First-principles data

crystal; symmetry; system; method; remark; result; experiment
Sc4GeTe4; C2/m; -; r2SCAN; -; bulk modulus B0 48 GPa; -
Y2V2O7; Fd-3m, No. 227; -; r2SCAN+U; -; "density 5.20 g/cm^3; decomposition energy (negative if stable) 40 meV/atom"; -
ordered Ta1.5Nb0.5Co; Fmm2, No. 42; -; r2SCAN; -; "shear modulus G 78 GPa; Young's modulus 210 GPa"; -
ordered Sc3Te0.5Se1.5; P21/m, No. 11; -; r2SCAN+rVV10; -; computed band gap 0.00 eV; -
layered lithium niobite; -; -; r2SCAN+rVV10; -; "density 5.80 g/cm^3; decomposition energy (negative if stable) -124 meV/atom; crystal binding energy relative to isolated atoms 6.18 eV per atom"; -
copper manganese arsenide; Pnma, No. 62; Zn_i center; r2SCAN; may include the filling of a band; voltage for inserting one zinc atom -1.33 V; -
Ag2InGaTe4; I-4, No. 82; -; G0W0 with spin-orbit coupling; -; computed band gap 0.99 eV; AgGa0.5In0.5Te2 (alloy, I-42d): band gap = 1.16 eV (film, 295 K, optical absorption edge)
MgCdSe2; Pna21; -; G₀W₀@r2SCAN (with r2SCAN's spin-orbit coupling added); -; computed offset of the smallest direct gap above the band gap in G0W0 with SOC 0.00 eV; -